Computed values

DFT (r2SCAN) run on Sr2MnZnSb2F2 (P-4m2) finished: largest site-resolved magnetic moment = 4.09 μ_B, μ0M = 0.00 T, E(lowest non-FM order) − E(FM) = -197 meV per magnetic atom
DD-RSH-CAM with spin-orbit coupling run on RbICl4 (C2/c) finished: calculated VBM–CBM gap = 4.7 eV
DD-r2SCANH with spin-orbit coupling run on Rb2KNaO2 (Ibam) finished: DD-r²SCANH Eg(min. direct) − Eg(fundamental) = 0.00 eV
hybrid DFT (HSE06) run on Tl3PS4 (I-43m) finished: calculated smallest direct band-gap energy Eg,dir = 2.44 eV; vs experiment: Tl3PS4 (Pnma): band gap 2.2 eV (from P K emission and absorption edges, error 0.3 eV, X-ray emission and absorption)
DFT (r2SCAN) run on LiSn (I2_13) finished: average volume per atom = 21 Å³/atom; vs experiment: LiSn (P2/m): volume 20.53 Å³/atom (diffraction)
r2SCAN+rVV10 run on 3R-Nb2CS2 finished: ρ = 5.47 g/cm^3, E_coh per atom = 6.50 eV per atom, N(EF) = 0.157 per eV per atom
DFT (PBEsol) run on Nb2MoAl (P4_2/mmc) finished: ω_log = 14.3 meV, λL (clean limit) = 92 nm, intrinsic coherence length ξ0 = 6 nm, Fermi-surface variation of the superconducting energy gap Δ = 50 %, electron–phonon coupling constant times mean square phonon energy = 481 meV²
DFT (r2SCAN) run on Ti5Se4 (I4/m) finished: ρ = 5.63 g/cm^3, ΔE vs. competing phases = -14 meV atom⁻¹, E_coh per atom = 4.90 eV per atom, N(EF) = 0.74 per eV per atom
DFT (r2SCAN) run on LaSbO3 (P21/c) finished: average volume per atom = 19 Å³/atom
DFT (r2SCAN) run on HgTe2O5 (P21) finished: net spin moment = 0.0 Bohr magnetons per atom
r2SCAN+rVV10 run on PdTa2Se6 (C2/m) finished: spin polarization P of the electric current (P < 0 for minority spin) = 0.0 %, √⟨v_F²⟩ = 3.63 10⁵ m/s, minimum plasma energy ħω_p over all directions = 0.28 eV, ρλ product = 81.7 10⁻¹⁶ Ω m², resistivity times electron mean free path along the axis where the product is smallest = 32.8 10⁻¹⁶ Ω m², highest plasma frequency ωp in any direction = 2.56 eV
DFT (r2SCAN) run on SrPd5 (P6/mmm) finished: ρ = 9.24 g/cm^3, ΔE vs. competing phases = -12 meV atom⁻¹, E_coh per atom = 4.10 eV per atom, N(EF) = 0.87 per eV per atom; vs experiment: density 9.266 g/cm³ (Cu5Ca type)